DFT (PBEsol) gives NbPt2Te6 (space group C2/m) a mean bond length between the Nb site and its 6 nearest neighbours of 2.790 Å. DFT (PBE) gives ordered Fe3Ga0.5In0.5 (space group P4/mmm, #123) (pressurized to 10 GPa) an electronic DOS in a window of about ±0.2 eV centered on the Fermi energy of 0.474 states/eV per atom, a spin polarisation of the electronic states near the Fermi level of -20.16 % and a maximum site-projected spin moment of 2.355 μ_B. PW91 predicts that Mn2PCl (space group P3m1, #156) (FM) has a theoretical band-gap energy of 0.00 eV. DFT (PBEsol) predicts that hexagonal La2O3 (space group P-3m1, #164) (-1.5% [1-100] uniaxial strain) (remark: without LO-TO splitting) has a maximum zone-center phonon frequency (no LO-TO splitting) of 440 cm⁻¹. Experimentally, unstrained La2O3 (P-3m1) has a highest zone-centre phonon of 408 cm⁻¹ (single crystal, Raman spectroscopy). PET-OMat-S (machine-learned potential) predicts that InGaAsP (space group Pmn2_1, #31) has a lowest zone-center optical phonon frequency (negative if imaginary) of 61.91 cm⁻¹. DFT (PBE) gives La2RuCuSb4 (space group P-4m2, #115) ((100)-plane biaxial strain: +1%) an atomic volume of 25.7 Å³/atom. DFT (PBEsol) gives CsCl-type CoSi (space group Pm-3m) a theoretical density of 6.852 g/cc, a ⟨dNN⟩ of 2.393 Å, a cell length a of 2.763 Å and a mean bond length between the Si site and its 8 nearest neighbours of 2.393 Å. Experimentally, CoSi (P213) has a density of 6.58 g/cm³. DFT (r2SCAN) predicts that cubic perovskite CsCdF3 (space group Pm-3m, #221) ((001)-plane biaxial strain: -2%) (remark: without LO-TO splitting) has a maximum zone-center phonon frequency (no LO-TO splitting) of 444 cm⁻¹. DFT (PBEsol) gives TiCoCuAl (space group P4mm, #99) an atomic volume of 12.7 Å³/atom. PBE+D3(BJ) predicts that ordered WS1.75Se0.25 (space group Cm, #8) has an atomic volume of 17.7 Å³/atom. DFT (PBEsol) gives CoPd3Cu2Sn6 (space group P-3m1, #164) (-1% [0001] uniaxial strain) an atomic volume of 18.6 Å³/atom. DFT-LDA predicts that HfRu2IrO8 (space group C2/m, #12) (+2.4% [100] uniaxial strain) has an electronic DOS in a window of about ±0.4 eV centered on the Fermi energy of 0.661 states/eV per atom. DFT (PBEsol) gives Mo2CoNiSi2 (space group R-3m, #166) (+1.5% [11-20] uniaxial strain) an electronic DOS in a window of about ±0.2 eV centered on the Fermi energy of 0.662 states/eV per atom, an energy difference ΔE with respect to the unstrained lattice of 1.328 meV per atom and a uniaxial tensile stress (negative in compression) of 2.180 GPa. CHGNet 0.3.0 (machine-learned potential) gives double perovskite MgLa2TiO6 (pressurized to 12 GPa) an atomic volume of 11.6 Å³/atom. Experimentally, MgLa2TiO6 (P21/c) at ambient pressure has a volume of 12.10 Å³/atom (diffraction). r2SCAN+rVV10 gives MoReS4 (space group R3m, #160) an electronic DOS in a window of about ±0.2 eV centered on the Fermi energy of 0.616 states/eV per atom. DFT (PBEsol) gives Ni3IrGe2Si2 (space group I4mm, #107) a theoretical band-gap energy of 0.00 eV. DFT (PBEsol) predicts that CuSbS2 (space group R-3m, #166) (remark: doubtful: it includes the strain energy of another functional's geometry) has a ΔHf of -0.15 eV per atom. When CuSbS2 (Pnma) is measured, the formation enthalpy is -0.3288 eV/atom (powder, 298 K, EMF with a Cu+ solid electrolyte). PW91 predicts that layered hexagonal AlN (space group P63/mmc) (at 10 GPa) has an atomic volume of 9.6 Å³/atom. Experimentally, AlN (P63mc) at ambient pressure has a volume of 10.43 Å³/atom (diffraction). DFT (PBE) predicts that PtGe (space group P6_3/mmc, #194) has an atomic volume of 17.6 Å³/atom. In experiments on PtGe (Pnma), the volume is 16.08 Å³/atom (diffraction). PET-MAD-S 1.6 (machine-learned potential) gives ordered Mg0.5Hg0.5S (space group R3m, #160) ((0001)-plane biaxial strain: -3%) an energy difference ΔE with respect to the unstrained lattice of 13.54 meV per atom and a ⟨σ∥⟩ (tension positive) of -2.967 GPa. MACE-MPA-0 (machine-learned potential) predicts that InGa2N2Sb (space group Imm2, #44) ((001)-plane biaxial strain: +1%) has an atomic volume of 17.6 Å³/atom. PET-MAD-S 1.6 (machine-learned potential) gives SnSi11 (space group Cm, #8) a ΔHf of 0.05 eV per atom. PBE+U gives EuAu2Al2 (space group P4/nmm, #129) a maximum site-projected spin moment of 6.720 μ_B. DFT (PBEsol) predicts that Cu2InGaO4 (space group P-3m1, #164) (-2.4% [1-100] uniaxial strain) has a cell length a of 3.089 Å, a cell parameter along the c axis of 11.59 Å, a theoretical density of 6.408 g/cc, a ⟨dNN⟩ of 1.893 Å, a distance from oxygen to the closest atom in its first coordination shell of 1.833 Å and a longest O–X distance (X = first-shell neighbor) of 2.056 Å.